C32H34N2O2S2 (P-1): theory against experiment

Volume
- calculated, PET-OMat-S+D3(BJ) (machine-learned potential): 9.079 Å³/atom
- calculated, r2SCAN+rVV10: 8.871 Å³/atom
- calculated, r2SCAN+D3(BJ): 8.96 Å³/atom
- expt.: 9.44 Å³/atom (173 K, diffraction)